formula  space group  system  measured  method  remark  result
Zr₂Nb₂CN₃  #99  -  -  DFT (PBEsol)  -  minimum optical phonon frequency ω_min at the Γ point (imaginary modes negative) 133.9 cm^-1
Cd₃Ga₂  #164  -  -  HSE06 hybrid DFT  -  DOS within ~0.2 eV of EF 0.258 states/eV per atom; C11 47.50 GPa; C12 42.02 GPa; C13 38.98 GPa; C33 46.42 GPa; C44 -4.60 GPa
chalcopyrite CuBSe2  I-42d  -1.5% biaxial strain in the (100) plane  -  PET-OMat-S (machine-learned potential)  -  total energy per atom referenced to zero strain 3.400 meV per atom; mean in-plane stress (negative in compression) -2.110 GPa
V₃Hg  #223  -  -  HSE06 hybrid DFT  -  net magnetization 0.8 μB per atom
ordered Cs₀.₄Li₀.₆At  #12  -  -  SG4  doubtful: it includes the strain energy of another functional's geometry  formation energy per atom -1.2 eV/atom
LiAg₂SbS₄  #82  uniaxial [110] strain of -0.5%  -  DD-r2SCANH  -  calculated energy gap 2.3 eV
SrCaBiSbO6  R3  -  -  vdW-DF3-opt2  -  calculated energy gap 2.3 eV
TaB₂  #194  -  TaB2 (P6/mmm): volume 8.90 Å³/atom (diffraction)  DFT-LDA  -  atomic volume 9 Å³/atom
Al4N3As  Pmm2  -  -  DFT-LDA  -  atomic volume 12 Å³/atom
wurtzite CdS  P63mc  +2% uniaxial strain along [0001]  unstrained CdS (greenockite, P63mc): band gap 2.4 eV  DD-r2SCANH  -  calculated smallest valence-to-conduction band gap at the same k-point 2.475 eV
Ga₂SiSe  #122  -  -  r2SCAN+D3(BJ)  -  calculated smallest valence-to-conduction band gap at the same k-point 1.489 eV
LuCu₄In  #216  -  -  SevenNet-0 (machine-learned potential)  -  atomic volume 15 Å³/atom